Simulation summary

[rev-vdW-DF2] BiNiO2S (Pmm2, orthorhombic): volume = 13.7 Å³ per atom
[PET-OMAD-S (machine-learned potential)] TiMn2 (P63/mmc), +3% uniaxial strain along [1-100]: volume = 12.3 Å³ per atom [experiment: unstrained TiMn2 (P63/mmc): volume 13.38 Å³/atom (diffraction)]
[GGA-PBEsol] FeCd13 (C2/m, monoclinic), +1.5% uniaxial deformation along [010]: volume = 20.0 Å³ per atom
[PET-MAD-S 1.6 (machine-learned potential)] ZrTi2VSi4 (Pmm2, orthorhombic), under 4 GPa: volume = 14.9 Å³ per atom
[r²SCAN] CaGa2PbO6 (R-3), at 3 GPa: volume = 13.3 Å³ per atom
[r2SCAN+rVV10] InBAsSb (R3m, rhombohedral): volume = 21.5 Å³ per atom
[MEAM (force field)] 33R-SiC: volume = 10.4 Å³ per atom [experiment: SiC (P3m1): volume 10.35 Å³/atom (diffraction)]
[DFT-LDA] L21 VFe2Si: volume = 10.5 Å³ per atom [experiment: volume 11.15 Å³/atom (diffraction)]
[r²SCAN] AuGa4 (Ccce): volume = 18.4 Å³ per atom
[GGA-PBEsol] CuPt-ordered InGaSb2, +2% equibiaxial strain in (0001): volume = 32.5 Å³ per atom
[MACE-MPA-0 (machine-learned potential)] AlIn2GaO6 (R3, rhombohedral), -3% equibiaxial strain in (0001): volume = 10.8 Å³ per atom
[PET-OMat-S (machine-learned potential)] Hf3ZrCN3 (R3m, rhombohedral), +0.5% uniaxial deformation along [0001]: volume = 12.0 Å³ per atom